Crystal; Symmetry; Case; Method; Remark; Mean atomic volume [Å³ per atom]; experiment
Al7As4Sb3; R3; -; rVV10; -; 26; -
Ag2Sr; P6/mmm; -; PET-OMat-S (machine-learned potential); -; 27; Ag2Sr (Imma): volume = 25.57 Å³/atom (diffraction)
NbKS3; Amm2; uniaxially strained by -1.2% along [001]; optPBE-vdW; doubtful: it relaxed to a cell whose proportions differ from the given one's by over 8%; 25; -
VCs3Te4; I-43m; -; DFT-LDA; -; 42; -
Ti2WNb3C6; P-3m1; -; r²SCAN+SOC; -; 11; -
MnNa2F6; P-31m; -; PET-OMat-S (machine-learned potential); -; 13; -
Al3InPSb3; R3m; -; r2SCAN meta-GGA; -; 29; -
GeO (germanium monoxide); I4/m; -; rev-vdW-DF2; -; 17; -
HfCa6S8; Fm-3m; uniaxially strained by -1.5% along [111]; MACE-MPA-0 (machine-learned potential); -; 24; -
Ta3Nb7; C2/m; +0.5% biaxial strain in the (010) plane; PET-MAD-S 1.6 (machine-learned potential); -; 18; -
AuBa2N; Cmcm; -2% isotropic strain within the (001) plane; MACE-MPA-0 (machine-learned potential); -; 28; -
NaGaAsH; P63mc; -; DFT (PBEsol); -; 18; -
Pb2FeHfO6; Fm-3m; -; r2SCAN meta-GGA; -; 13; -
CuAu-ordered Ga2PAs; P-4m2; -; DFT (PBEsol); -; 21; -
NiPd6Co2; Fmmm; -0.75% isotropic strain within the (001) plane; r2SCAN meta-GGA; -; 14; -
HgZn4Te5; R3m; +1% uniaxial strain along [0001]; DFT (PBEsol); -; 29; -
CuNbO3; P21/c; -; DFT-LDA; -; 11; CuNbO3 (C2/m): volume = 13.54 Å³/atom (diffraction)
gaspéite (nickel carbonate); -; uniaxially strained by +1% along [1-100]; MACE-MPA-0 (machine-learned potential); not the ground state; 9; unstrained NiCO3 (R-3c): volume = 9.05 Å³/atom (diffraction)
Nb4NaK3O12; Im-3m; -1.2% isotropic strain within the (111) plane; DFT (PBEsol); -; 12; -
Co2Y2Mg3; Cmmm; -; BEEF-vdW; -; 22; -
Mn2Pd3Ni; C2/m; -; DFT (PBEsol); -; 14; -
InB2; P6/mmm; -; DFT-LDA; -; 11; -
Ni2CeMgP2; P-3m1; -; r2SCAN meta-GGA; -; 16; -
MgZn5S4Se2; P3m1; at 2 GPa; PET-OMat-S (machine-learned potential); -; 21; -
Mg2Sc6O; Fm-3m; -; r2SCAN meta-GGA; -; 21; -
LuLaN2; P4/mmm; -; DFT (PBEsol); -; 16; -
Ga3Ru5; Cmmm; -; DFT (PBEsol); -; 14; -
Al2CoSO8; Cmmm; +1.6% isotropic strain within the (001) plane; DFT (PBEsol); -; 9; -
ZnCuCoMg; Pmmm; -; SevenNet-l3i5 (machine-learned potential); -; 13; -
La3VSb5; P63/mcm; -; PET-OMat-S (machine-learned potential); -; 28; -
ZrHfFeLiO6; R3; -; HSE06 hybrid DFT; -; 11; -
perovskite CsCaH3; Pm-3m; -; DFT (PBEsol); -; 19; -